Simulation summary

crystal, symmetry, system, lab value, functional, result
ZnO, F-43m, +1.5% biaxial strain in the (111) plane, -, RPBE, strain energy per atom 3.751 meV/atom; mean in-plane stress (negative in compression) 3.233 GPa
anatase TiO2, I41/amd, -, "TiO2 (phase not stated): Debye temperature = 760 K (limit as T approaches 0 K); TiO2 (rutile, P42/mnm): Poisson's ratio = 0.28, longitudinal speed of sound = 9.21 km/s (isotropic polycrystalline average), transverse speed of sound = 5.14 km/s (polycrystal, Hill average from single-crystal data)", PBEsol, C44 46.34 GPa; Voigt-Reuss-Hill Poisson ratio ν_VRH 0.362; longitudinal wave velocity of the polycrystalline aggregate 8.281 km/s; shear sound speed (polycrystalline) 3.846 km/s; θD from elastic constants 573.9 K
TaMoN, "P3m1, #156", -, -, PET-OMat-S (machine-learned potential), ΔHf -0.5 eV/atom
zinc-blende gallium monoarsenide, "F-43m, #216", -, hole mass = 0.5 m_e (averaged), r2SCAN, harmonic mean of the directional hole effective masses 0.116 mₑ
zinc-blende InP, F-43m, -, "hole mass = 0.6 m_e (298 K, density-of-states), shear modulus = 34 GPa, Young's modulus = 86 GPa, C11 = 101.1 GPa (298 K), C12 = 56.1 GPa", PBEsol, harmonic mean of the directional hole effective masses 0.111 mₑ; Hill-averaged shear modulus GH 32.27 GPa; Hill-averaged Young's modulus 83.43 GPa; C11 94.84 GPa; C12 53.17 GPa
CoCuAl2, "Fm-3m, #225", -, -, PBEsol, density of states N(E) averaged over approximately EF ± 0.2 eV 0.514 states/eV per atom; average band velocity magnitude at EF 5.559 10⁵ m/s; Hill-averaged shear modulus GH 70.18 GPa; Hill-averaged Young's modulus 183.9 GPa; C11 202.9 GPa; C12 141.1 GPa
NiAs-type IrSn, -, -, -, PBEsol, basal-plane ρλ 9.989 10⁻¹⁶ Ω m²; c-axis resistivity–mean free path product 14.72 10⁻¹⁶ Ω m²
Co2ZrSi2, "I4/mmm, #139", P = 15 GPa, -, PBEsol, relative volume change -6.309 %